First-principles data

formula, symmetry, system, expt., method, remark, result
C10H2CuF12O4, P-1, at 4 GPa, -, PBEsol+DMFT, -, largest lasting moment of a d shell in the paramagnet 0.829 μB; largest instantaneous moment of a d shell 0.931 μB
trigonal VZrHfSe6, #156, -, -, DFT-LDA, -, net magnetic moment 0.2 μB per atom
orthorhombic ZnNi2, #71, -, -, r²SCAN-L, -, density of states within about 0.2 eV of the Fermi level 1.244 states/eV per atom; mean Fermi velocity 2.403 10⁵ m/s
orthorhombic CuK2C2O6, #43, at p = 6 GPa, -, HLE16, -, net magnetic moment 0.1 μB per atom
orthorhombic Al3Ag3Zr2Sc, #38, -, -, PBEsol+SOC, -, formation energy -0.3 eV per atom
tetragonal Ti2EuLaO6, #123, -, -, HSE06 hybrid DFT, -, largest spin moment on one atom 6.713 μB
trigonal Sn2VS5Se, #156, -, -, r²SCAN+SOC, -, "density of states within about 0.2 eV of the Fermi level 0.198 states/eV per atom; largest spin moment on one atom 1.390 μB; largest orbital moment on one atom, in size 0.028 μB"
triclinic Zn3STe2, #1, -, -, DFT-LDA, -, hole mass (harmonic mean over directions) 0.363 m_e
cubic Cs6TeSO8F2, #216, biaxially strained by -3% in the (111) plane, -, DFT (PBEsol), -, volume 23 Å³ per atom
Ag3P11, Cm, at 3 GPa, -, DFT-LDA, -, mean electron effective mass 0.46 electron masses
SrTa7O9, P4/mmm, -, -, HSE06 hybrid DFT, without LO-TO splitting, highest zone-center phonon frequency 646 cm⁻¹
rhombohedral GeI3, #148, +3% biaxial (10-10) strain at constant perpendicular cell length, -, GW (G0W0 from r²SCAN), -, calculated band gap 4.1 eV
hexagonal CoTi3Sn3SeS, #174, -, -, SG4, -, density of states within about 0.2 eV of the Fermi level 0.920 states/eV per atom
monoclinic TiCaN2O8, #12, -, -, sX-LDA, -, calculated band gap 3.2 eV
A15 chromium, -, -, Cr (Im-3m): refractive index 3.12 (at 550 nm), DFT (PBEsol), -, reflectance at 589 nm 66.28 %; refractive index at 589 nm 3.568; extinction coefficient at 589 nm 4.633; refractive index at 193 nm 0.859; extinction coefficient at 193 nm 2.545
monoclinic GaZnAgS3, #8, biaxially strained by +2% in the (001) plane, -, DFT (PBEsol), doubtful, hole mass (harmonic mean over directions) 1.163 m_e
trigonal ordered Ta2V3Sn0.5Si0.5, #164, -, -, PET-OMat-S (machine-learned potential), -, bulk modulus 181 GPa
InTlF6, R-3, -, -, r2SCAN meta-GGA, -, elastic constant C33 68.22 GPa; elastic constant C44 34.62 GPa; Poisson's ratio (Hill average) 0.229; longitudinal speed of sound in a polycrystal 2.885 km/s; transverse speed of sound in a polycrystal 1.711 km/s; elastic Debye temperature 228.8 K
tetragonal Cd2Pb3S5, #139, -, -, DFT (PBEsol), -, formation energy -0.5 eV per atom
scheelite-type PbWO4, I41/a, +0.5% uniaxial strain along [001], "unstrained PbWO4 (I41/a): volume 14.87 Å³/atom (1 K, diffraction)", r2SCAN meta-GGA, -, volume 15 Å³ per atom
PdZrF6, R-3, -, -, r2SCAN meta-GGA, -, volume 15 Å³ per atom
orthorhombic In3AgAu3Sb2, #22, -, -, vdW-DF-cx, -, density of states within about 0.4 eV of the Fermi level 0.334 states/eV per atom
monoclinic Pd3Ag5, #10, -, -, r2SCAN meta-GGA, -, bulk modulus 129 GPa
tetragonal RuTa, -, at p = 8 GPa, -, LAK, -, density of states within about 0.2 eV of the Fermi level 0.873 states/eV per atom; mean Fermi velocity 5.146 10⁵ m/s
Cu7Cd, Fm-3m, +0.75% uniaxial strain along [001], -, r2SCAN meta-GGA, -, volume 13 Å³ per atom
monoclinic In5N3As2, #5, -, -, SevenNet-0 (machine-learned potential), -, formation energy 0.1 eV per atom
tetragonal Co2RhSc3, #139, -, -, BEEF-vdW, -, density of states within about 0.4 eV of the Fermi level 0.493 states/eV per atom; spin polarisation near the Fermi level 11.32 %; largest spin moment on one atom 0.640 μB
orthorhombic ZnMg2S2Se, #36, -, -, MACE-MPA-0 (machine-learned potential), -, lowest optical phonon at the zone centre (negative if imaginary) 67.03 cm⁻¹
triclinic ordered CdMnS0.5Se1.5, #1, [001] axis strained uniaxially by -1.2%, -, CAM-B3LYP, -, net magnetic moment 0.0 μB per atom
hexagonal Fe6UGe6, #191, -, -, SevenNet-l3i5 (machine-learned potential), without LO-TO splitting, highest zone-center phonon frequency 288 cm⁻¹
monoclinic C2H12Ga2N2, #14, at p = 1.5 GPa, -, r²SCAN+D3(BJ), doubtful, hole mass (harmonic mean over directions) 2.279 m_e
tetragonal NiCo3Mn4, #123, -, -, HSE06 hybrid DFT, -, density of states within about 0.2 eV of the Fermi level 0.502 states/eV per atom; spin polarisation near the Fermi level -58.45 %; largest spin moment on one atom 3.656 μB